Simulation summary

Q: What does WC give for PbF4 (space group I4/mmm)?
A: The calculated smallest direct gap is 2.168 eV.

Task: estimate the HSE03 result for SnGeSi₂O₈ (space group Cmmm) (+1.6% biaxial strain in the (001) plane, other dimensions held).
Answer: calculated smallest direct gap 3.394 eV

Q: What does HSE06 give for WSnO₅ (space group Amm2)?
A: The calculated smallest direct gap is 1.693 eV.

Q: What does WC give for a two-dimensional structure of Sn₂NBr (-0.8% uniaxial strain in its plane, at right angles to a shortest lattice vector)?
A: The calculated smallest direct gap is 0.742 eV.

Task: estimate the HSEsol result for NaYbS2 (space group R-3m) (on the lattice of NaYbSe2) (remark: 4f levels left out).
Answer: calculated smallest direct gap 4.309 eV

Task: estimate the HSE06 result for Mo₂NbTaO₁₁ (space group R3m).
Answer: calculated smallest direct gap 3.749 eV

Q: What does PBE give for Y3Sc4N7 (space group C2/m) (C2/m order with 43% unlike pairs) (remark: doubtful: the gap is so narrow that the bands may be crossed or inverted)?
A: The calculated smallest direct gap is 0.691 eV.

Q: What does B3LYP give for ordered Cd₀.₅Zn₀.₅O (space group Pmc2₁) (+1% uniaxial strain along [001])?
A: The calculated smallest direct gap is 1.899 eV.

Task: estimate the PBE result for KYHg2Cl8 (space group Cm).
Answer: calculated smallest direct gap 2.282 eV

Q: What does HSE06@PBE give for Mo₂W₂Se₇Te (space group P3m1) (+3% biaxial strain in the (0001) plane, other dimensions held)?
A: The calculated smallest direct gap is 1.518 eV.

Task: estimate the HSE06 result for NaLaZr2O6 (space group Imm2) (+5.4% shear strain between [010] and [001]).
Answer: calculated smallest direct gap 5.229 eV

Q: What does PBE0@PBE give for Sn₂CO₆ (space group C2)?
A: The calculated smallest direct gap is 4.465 eV.

Q: What does r2SCAN give for kesterite ZnAg₂SiSe₄?
A: The calculated smallest direct gap is 1.401 eV.

Q: What does BLYP give for TaNbO5 (space group Pmm2)?
A: The calculated smallest direct gap is 2.174 eV.

Q: What does r2SCAN+rVV10 give for zirconium tetrachloride (ZrCl₄) (space group P2/c) (-1% uniaxial strain along [100])?
A: The calculated smallest direct gap is 4.005 eV.

Task: estimate the HSE06 result for Al₃PAsSb (space group Cm) (on the lattice of Ga3PAsSb).
Answer: calculated smallest direct gap 1.492 eV

Q: What does optB86b-vdW give for Cd₄SSeTe₂ (space group Pm) (at 2 GPa) (remark: doubtful: the gap is so narrow that the bands may be crossed or inverted)?
A: The calculated smallest direct gap is 0.125 eV.

Task: estimate the PBE result for CdYCsSe₃ (space group Cmcm) (+1% biaxial strain in the (010) plane).
Answer: calculated smallest direct gap 2.090 eV
In the lab, CdYCsSe3 (Cmcm) shows an optical gap of 2.54 eV (for light along the 11.1 Å axis, at an unstated temperature, by optical absorption, on a single crystal).

Q: What does HSE06@PBE give for GaInS₃ (space group R32)?
A: The calculated smallest direct gap is 1.536 eV.
Measurements on GaInS3 (P61) find a band gap of 2.73 eV (imaging spectroscopic ellipsometry).

Q: What does LAK give for Li7BiO6 (space group R3)?
A: The calculated smallest direct gap is 2.923 eV.

Q: What does PBE give for ordered Zr₀.₅Ti₀.₅O₂ (space group P2/c)?
A: The calculated smallest direct gap is 2.829 eV.
Experiment gives Zr0.5Ti0.5O2 (alloy, Pbcn) a band gap of 3.65 eV (diffuse reflectance at room temperature).

Q: What does r2SCAN+rVV10 give for wurtzite aluminum antimonide (space group P6₃mc)?
A: The calculated smallest direct gap is 1.379 eV.
When AlSb (zincblende, F-43m) is measured, the smallest direct gap is 2.39 eV (at zone centre, extrapolated to 0 K).

Q: What does HSE06@PBE give for PbK₄I₆ (space group Pbam) (+2% uniaxial strain along [001])?
A: The calculated smallest direct gap is 3.815 eV.

Q: What does PBE+D3(BJ) give for B4N3P (space group Pmm2)?
A: The calculated smallest direct gap is 1.200 eV.

Q: What does GW (G0W0 from PBEsol) give for ordered Ge₀.₆₂₅Si₀.₃₇₅ (space group P3m1)?
A: The calculated smallest direct gap is 0.879 eV.

Q: What does TPSS give for ordered Mg₀.₂₅Zn₀.₇₅O (space group Cm)?
A: The calculated smallest direct gap is 1.406 eV.
Experimentally, Mg0.25Zn0.75O (alloy, P63mc) has a band gap of 3.83 eV (film, optical absorption).

Q: What does PBE give for La2LuInO6 (space group R3)?
A: The calculated smallest direct gap is 3.467 eV.

Q: What does r2SCAN give for SnTiBa₂O₆ (space group P4/mmm) (-2.25% biaxial strain in the (001) plane, other dimensions held)?
A: The calculated smallest direct gap is 3.457 eV.

Q: What does HSE06@PBE give for GaAlAs2 (space group P3m1) (-2% biaxial strain in the (0001) plane)?
A: The calculated smallest direct gap is 1.641 eV.

Q: What does HSE03 give for Sn₂CaBaO₆ (space group Amm2) (on the lattice of BaCaTi2O6)?
A: The calculated smallest direct gap is 4.963 eV.

Task: estimate the LDA result for Na2TaNbO6 (space group R3).
Answer: calculated smallest direct gap 2.632 eV

Task: estimate the B3LYP result for Ti₂CaSrO₆ (space group I4̄2m) (+1.5% shear strain between [100] and [001]).
Answer: calculated smallest direct gap 4.125 eV